Computed values

hexagonal CoCu (space group No. 187)
functional: GGA-PBEsol
formation energy per atom: 0.16 eV atom⁻¹

monoclinic MgSnZn₂O₄ (space group No. 8), [001] axis strained uniaxially by +4.5%
functional: rev-vdW-DF2
effective mass of electrons: 0.23 m₀

trigonal SnSSe (space group No. 156), P3m1 ordering, 10% unlike pairs
functional: r2SCAN+D3(BJ)
formation energy per atom: -0.50 eV atom⁻¹

CsRbPb2Br6 (space group P4/mmm)
functional: PET-OMat-S+D3(BJ) (machine-learned potential)
remark: without LO-TO splitting
highest optical phonon frequency at Γ: 160 cm-1

cubic Ag₂CdPb (space group No. 216)
functional: PET-OMat-S (machine-learned potential)
second-order elastic constant C11: 41.75 GPa
second-order elastic constant C12: 62.48 GPa
second-order elastic constant C44: 4.36 GPa

tetragonal WCu (space group No. 129), ε_biax = -1.6% in the (100) plane
functional: PET-MAD-S 1.6 (machine-learned potential)
strain energy: 6.805 meV/atom
average in-plane stress (tensile positive): -4.875 GPa

monoclinic InGa₄AlSb₆ (space group No. 8), ε_biax = +3% in the (001) plane
functional: r²SCAN
atomic volume: 31.1 Å^3/atom

tetragonal Pt₅SnSi (space group No. 123)
functional: LDA
density ρ: 17.14 g/cm^3
mean NN distance: 2.540 angstrom
lattice parameter along the a axis: 3.948 angstrom
length of lattice vector c: 6.977 angstrom
mean distance between the tin site and the 12 closest atoms: 2.831 angstrom

cubic FeSb₂ (space group No. 205)
functional: r²SCAN
remark: doubtful: it includes the strain energy of another functional's geometry
relative total energy (Pnnm phase taken as zero): 120.6 meV/atom

trigonal Ge₅Si₇ (space group No. 156), [1-100] axis strained uniaxially by +2%
functional: GFN1-xTB (tight binding)
remark: doubtful: the gap is so narrow that the bands may be crossed or inverted
calculated smallest direct gap: 0.437 eV

h-BN (space group No. 194), ε_biax = +3% in the (0001) plane
functional: HSE06@PBE
calculated smallest direct gap: 4.621 eV
experiment: BN (hexagonal (layered), P63/mmc): smallest direct gap 6.42 eV (film, 300 K, photocurrent excitation spectroscopy)

Ru2PtNi2Si10 (space group R3m)
functional: PET-OMat-S (machine-learned potential)
frequency of the lowest Γ-point optical mode (negative values denote imaginary frequencies): 41.16 cm-1

NiOCl, isolated sheet
functional: GGA-PBEsol
calculated bandgap energy: 0.00 eV

rhombohedral KSbCrO₄ (space group No. 148)
functional: PBE+U
formation energy per atom: -1.98 eV atom⁻¹

tetragonal BaTiO₃, [001] axis strained uniaxially by -1%
functional: GGA-PBE
calculated bandgap energy: 1.76 eV
experiment: unstrained BaTiO3 (tetragonal, P4mm): band gap 3.3 eV

tetragonal PdSi₂ (space group No. 140)
functional: GGA-PBEsol
formation energy per atom: -0.22 eV atom⁻¹